Task: estimate the r2SCAN result for rhombohedral Ge₂Sn₂S₃Se (#160) (under +2.25% shear between [11̄00] and [0001]) (remark: doubtful: it relaxed to a cell whose proportions differ from the given one's by over 8%; without LO-TO splitting).
Answer: highest phonon wavenumber at q = 0 (without LO–TO splitting) 266 cm^-1

Task: estimate the PET-OMAD-S (machine-learned potential) result for B2 PdCu (#221) ((111) plane strained biaxially by -1.5%) (remark: without LO-TO splitting).
Answer: highest phonon wavenumber at q = 0 (without LO–TO splitting) 240 cm^-1

Task: estimate the r2SCAN+D3(BJ) result for orthorhombic CaO₄Br₂ (#68) (same cell size and shape as SrO₄Br₂) (remark: without LO-TO splitting).
Answer: highest phonon wavenumber at q = 0 (without LO–TO splitting) 730 cm^-1

Task: estimate the PBEsol result for orthorhombic Hf₂TiGeO₈ (#21) (same cell size and shape as Hf₂SnGeO₈) (remark: without LO-TO splitting).
Answer: highest phonon wavenumber at q = 0 (without LO–TO splitting) 787 cm^-1

Q: What does BLYP+U give for tetragonal HfTiN₂O (#107) (biaxially strained by +1.6% in the (110) plane, cell otherwise fixed) (remark: without LO-TO splitting)?
A: The highest phonon wavenumber at q = 0 (without LO–TO splitting) is 713 cm^-1.

Q: What does HSE06 give for orthorhombic vanadium digermanide (VGe₂) (#70) (remark: without LO-TO splitting)?
A: The highest phonon wavenumber at q = 0 (without LO–TO splitting) is 317 cm^-1.

Q: What does HSEsol give for tetragonal ordered Cs₀.₅Rb₁.₅Se (#115) (same cell size and shape as CsRb₃S₂) (remark: without LO-TO splitting)?
A: The highest phonon wavenumber at q = 0 (without LO–TO splitting) is 128 cm^-1.

Q: What does r2SCAN give for trigonal zinc sulfide (ZnS) (#156) (biaxially strained by +2.4% in the (0001) plane, cell otherwise fixed) (remark: without LO-TO splitting)?
A: The highest phonon wavenumber at q = 0 (without LO–TO splitting) is 328 cm^-1.
Experiment gives unstrained ZnS (F-43m) a highest zone-centre phonon of 277.5 cm⁻¹ (16 K, Raman scattering).